Formula, Symmetry, Case, Functional, Result, observed
orthorhombic germanium telluride, -, +2% biaxial strain in the (001) plane, r2SCAN+rVV10, average volume per atom 27.9 Å³ per atom, unstrained GeTe (Fm-3m): volume 26.81 Å³/atom (diffraction)
Pd3FeAg2, P4/mmm, -, PBEsol+DMFT, max. long-lived d moment (PM state) 2.929 μ_B; largest instantaneous d-shell moment m_inst 3.039 μ_B, -
Cu2SnCl6, R3, +3% biaxial strain in the (0001) plane, HSE06+D3(BJ), average volume per atom 23.5 Å³ per atom, -
GaAlN2, P-4m2, "+1.6% biaxial strain in the (001) plane, other dimensions held", HLE16, calculated band gap 3.27 eV, -
W5AlN6, P3m1, -, DFT-PBEsol, ΔEf -0.38 eV/atom, -
InGa3N4, Pm, -, DFT-HSE06, density 6.399 g cm⁻³; average nearest-neighbor distance 1.963 Å; unit-cell parameter a 5.313 Å; unit-cell parameter b 3.263 Å; unit cell dimension c 5.688 Å; β (conventional cell) 90.11 degrees, -
NaLi2BiBr6, R-3, +1.5% biaxial strain in the (0001) plane, DFT-PBEsol, calculated minimum direct band gap 3.413 eV, -
Ca4AuGa, P4/mmm, -, r2SCAN+SOC, average volume per atom 29.9 Å³ per atom, -